DFT results

## GaBr3 (P21/c)
PBE+D3 results
E_f: -0.8 eV per atom
experiment: GaBr3 (phase not stated): formation enthalpy = -92.4 kcal/mol (298 K)

## lanthanum orthophosphate (P2_1/c, monoclinic)
r2SCAN+D3 results
electronic part of the relative permittivity (εel): 3.36

## α-Fe2O3 (R-3c)
BEEF-vdW results
remark: in its own antiferromagnetic order
net magnetic moment μ: 0.0 μB per atom
experiment: saturation moment per atom = 0.002 μB (α (hematite), in a saturating field, along perpendicular to [111], weak ferromagnetic moment of canted antiferromagnet)

## rutile MnF2 (P42/mnm)
vdW-DF3-opt2 results
longitudinal wave velocity vl: 5.71 km s⁻¹
shear sound velocity: 2.62 km s⁻¹
Debye temperature θD: 361 K
experiment: longitudinal speed of sound = 5.742 km/s (rutile, 293 K, Hill average of single-crystal constants, pulse ultrasonic), transverse speed of sound = 2.76 km/s (rutile, polycrystal), Debye temperature = 397.5 K (rutile, 298 K, from elastic constants, from Hill average sound velocities at room temperature, ultrasonic pulse)

## calcium magnesium silicide (Pnma, orthorhombic)
r2SCAN meta-GGA results
longitudinal wave velocity vl: 7.07 km s⁻¹
shear sound velocity: 4.44 km s⁻¹
Debye temperature θD: 511 K

## IrZr (Pm-3m, cubic)
PBE+D3 results
E_f: -0.8 eV per atom

## w-aluminium nitride
PBE0 results
highest Γ phonon frequency (with NAC): 932 cm⁻¹
experiment: zone-centre LO phonon = 910 cm⁻¹ (wurtzite, E1, Raman scattering)

## OsTe2 (Pa-3)
r2SCAN0 results
a-axis length: 6.389 Å
experiment: a = 6.37 Å (C2 (pyrite type))

## Ge3Zr5 (P6_3/mcm, hexagonal)
DFT-LDA results
E_f: -0.9 eV per atom

## CaNb2O6 (Pbcn)
B3LYP results
electronic part of the relative permittivity (εel): 4.07

## Ba3MgSb2O9 (P63/mmc)
revPBE results
remark: of the electrons alone, at long wavelengths
optical index n: 1.99
linear birefringence: 0.0444

## FeCr2O4 (Fd-3m)
r2SCAN+D3 results
remark: D3 may have made this false
K0: 199 GPa
experiment: bulk modulus = 203.3 GPa (chromite, spinel, single crystal, 298 K, adiabatic)

## stannite CZGSe
SCAN results
E_f: -0.4 eV per atom

## caesium silver indium chloride double perovskite (Fm-3m, cubic)
DFT (PBE) results
a-axis length: 10.654 Å
experiment: a = 10.481 Å (cubic double perovskite (elpasolite), powder XRD)

## huntite-type gadolinium ferroborate
vdW-DF-cx results
a-axis length: 9.592 Å
c lattice constant: 7.549 Å
experiment: a = 9.52, c = 7.544 Å (297 K, diffraction)

## Cd2EuP2 (P-3m1, trigonal)
vdW-DF-cx results
E_f: -0.6 eV per atom

## caesium triborate (P2_12_12_1, orthorhombic), with r2SCAN cell and atomic positions
DD-RSH-CAM with spin-orbit coupling results
theoretical electronic band gap: 10.0 eV
experiment: optical gap = 7.42 eV (absorption edge)

## CsInCl3 (I4/m)
revPBE results
volume: 37 A^3/atom

## 2D layered perovskite caesium antimony iodide
DFT (PBE) results
a-axis length: 8.672 Å
c lattice constant: 10.659 Å
experiment: a = 8.435, c = 10.39 Å (diffraction)

## zinc-blende ZnS
revPBE results
E_f: -0.8 eV per atom
experiment: formation enthalpy = -206 kJ/mol (sphalerite, 298 K)

## scheelite gadolinium lithium fluoride
DFT (PBEsol) results
a-axis length: 5.211 Å
c lattice constant: 10.886 Å

## pentasilver orthoperiodate (R-3c, rhombohedral)
r2SCAN+rVV10 results
cohesion energy: 3.17 eV per atom

## tetraberyllium boride (P4/nmm, tetragonal)
PBE0 results
volume: 8 A^3/atom
experiment: volume = 8.00 Å³/atom (diffraction)

## C15 LaRu2
RPBE results
net magnetic moment μ: 0.0 μB per atom